DFT results

LDA predicts that a freestanding sheet of Cd<sub>2</sub>ZnCl<sub>6</sub> (both in-plane lattice constants changed by +2.4%) has an energy relative to the unstrained cell of 5.586 meV/atom and a mean in-plane stress, positive in tension of 1.174 N/m. SCAN predicts that a freestanding sheet of Bi<sub>2</sub>Te<sub>2</sub>Se (both in-plane lattice constants changed by +1.6%) has an electron affinity of 4.8 eV. Measurements on unstrained BaI2 (Pnma) find a volume of 42.18 Å³/atom (diffraction). PET-OMat-S (machine-learned potential) gives orthorhombic BaI<sub>2</sub> (space group Pnma) (+2.25% [100] uniaxial strain) a volume of 45 Å³/atom. LDA gives CaMg<sub>2</sub>Sb<sub>2</sub> (space group P-3m1) (biaxially strained by -1.5% in the (0001) plane) a calculated band gap of 0.9 eV. LDA gives CuBiTe<sub>2</sub> (space group R-3m) a volume of 26 Å³/atom. PBEsol predicts that WMo (space group Cmmm) has a volume of 15 Å³/atom. When unstrained CuTaN2 (R-3m) is measured, the volume is 12.38 Å³/atom (293 K, diffraction). PBE gives delafossite CuTaN<sub>2</sub> (biaxially strained by +1.6% in the (10-10) plane) a volume of 13 Å³/atom. PBE0 gives Ga4TeSeS2 (space group P3m1) a calculated band gap of 1.5 eV. r2SCAN predicts that CoAl<sub>4</sub> (space group Ccce) (in the PdAl<sub>4</sub> lattice) has a density of states within about 0.2 eV of the Fermi level of 0.612 states/eV per atom. rev-vdW-DF2 gives PbBeSSe (space group P6<sub>3</sub>mc) a density of 6.082 g/cm³, a mean distance to the nearest neighbour of 2.381 Å, a lattice constant a of 3.694 Å, a lattice constant c of 15.12 Å and a mean distance from the Be site to its 4 nearest neighbours of 2.235 Å. PBEsol predicts that MnFePtCo (space group P4mm) (biaxially strained by -2.4% in the (100) plane) (remark: doubtful) has a volume of 12 Å³/atom. r2SCAN+D3(BJ) predicts that LiNbNCl (space group P-6m2) (biaxially strained by +0.8% in the (0001) plane) has a volume of 13 Å³/atom. PBE predicts that ordered Sn<sub>0.5</sub>Si<sub>0.5</sub>C (space group P3m1) has a mean electron mass of 0.41 m_e. r2SCAN predicts that HfMoN<sub>2</sub> (space group P-6m2) (remark: doubtful: it includes the strain energy of another functional's geometry) has an energy of formation of -0.9 eV/atom. AM05 predicts that CsPbBr<sub>2</sub>Cl (space group P4/mmm) (biaxially strained by +1% in the (110) plane) has a volume of 40 Å³/atom. PBEsol predicts that LiFeN (space group P63mc) (+1.5% uniaxial strain along [0001]) has a lowest optical phonon at the zone centre (negative if imaginary) of 57.24 cm⁻¹. Experiment gives unstrained BaTiO3 (Pm-3m) a band gap of 3.41 eV (thermal gap from high-temperature equilibrium conductivity (above 600 C), conductivity minimum vs PO2). PBEsol gives cubic BaTiO3 (space group Pm-3m) (-1.2% uniaxial strain along [111]) a calculated smallest direct gap of 1.802 eV. PBE gives SnSi4Ge5 (space group I-4m2) (+3% biaxial strain in the (001) plane) a strain normal to the (001) plane of -2.217 %. LDA predicts that FeCo2Ni (space group C2/m) (+3% uniaxial strain along [010], other dimensions held) has a net moment of 1.6 μB/atom. MACE-MPA-0 (machine-learned potential) gives LiH (space group Fm-3m) (-3% uniaxial strain along [110]) a lowest optical phonon at the zone centre (negative if imaginary) of 627.9 cm⁻¹. PBEsol predicts that TiNbSi<sub>2</sub> (space group Cmmm) (biaxially strained by -2.4% in the (001) plane) has a calculated band gap of 0.0 eV. PBE predicts that GeSi<sub>2</sub>C<sub>3</sub> (space group I-4m2) has a calculated smallest direct gap of 2.123 eV. PBEsol gives GaVC2 (space group Cm) (+4.5% biaxial strain parallel to (001), zero out-of-plane strain) (remark: doubtful) a hole mass (harmonic mean over directions) of 1.589 m_e. PBEsol gives ordered Sn<sub>0.5</sub>Ge<sub>0.5</sub>O<sub>2</sub> (space group P2<sub>1</sub>/c) (biaxially strained by -0.5% in the (001) plane) a longest distance from Ge to its first shell of neighbours of 1.944 Å and a strain normal to the (001) plane of 0.386 %.